{"compound": "ZnInGeN3", "space_group": "P21", "method": "DFT (r2SCAN)", "remark": "without LO-TO splitting", "top zone-centre optical mode [cm-1]": 734}
{"compound": "reidite (ZrSiO4)", "space_group": "I41/a", "method": "DFT (r2SCAN)", "remark": "without LO-TO splitting", "top zone-centre optical mode [cm-1]": 890, "observed": "highest zone-centre phonon 887 cm⁻¹ (298 K, Raman)"}